Calculated properties

| crystal | symmetry | system | measured | functional | remark | computed band-gap energy [eV] |
|---|---|---|---|---|---|---|
| Ba2CuO3 | Immm | +2.4% biaxial strain in the (001) plane | - | SCAN | - | 0.00 |
| SrFeAl2 | Cmcm | - | - | HSE06 | not the ground state | 0.00 |
| rhombohedral BaBiO3 | - | +2.4% shear strain between [0001] and [11-20] | - | HSE06 | doubtful: the cells may differ in a second way, such as a distortion that only some of them made, so their differences needn't come from the stated change | 0.90 |
| ZrTa2SnSe8 | P2/m | -1% uniaxial strain along [010] | - | HSE06 | - | 0.00 |
| Cs2SnBrCl3I2 | Fmm2 | - | - | PBEsol | - | 0.94 |
| Cu9In2Ge | P4/mmm | -1% biaxial strain in the (110) plane | - | HISS+SOC | - | 0.00 |
| ReSSe | Pm | on the lattice of WSSe | unstrained ReSSe (alloy, P-1): optical gap = 1.39 eV (exciton peak in optical absorption) | r²SCAN | - | 0.00 |
| In3Se4 | R-3m | at 3 GPa | In3Se4 (phase not stated): optical gap = 0.55 eV (approximate, self-doped n-type) | HSE06+D3(BJ) | - | 0.00 |
| Pb2Hg2ZnTe5 | I-4m2 | on the lattice of Cd2Hg2ZnTe5 | - | PBEsol | - | 0.51 |
| TaMo | C2/m | - | - | HSEsol | - | 0.00 |
| MgZn5STe3Se2 | Pm | - | - | PBEsol | - | 1.00 |
| Mg2ZnAs2 | Ibam | on the lattice of Mg2ZnSb2 | - | vdW-DF2 | - | 0.00 |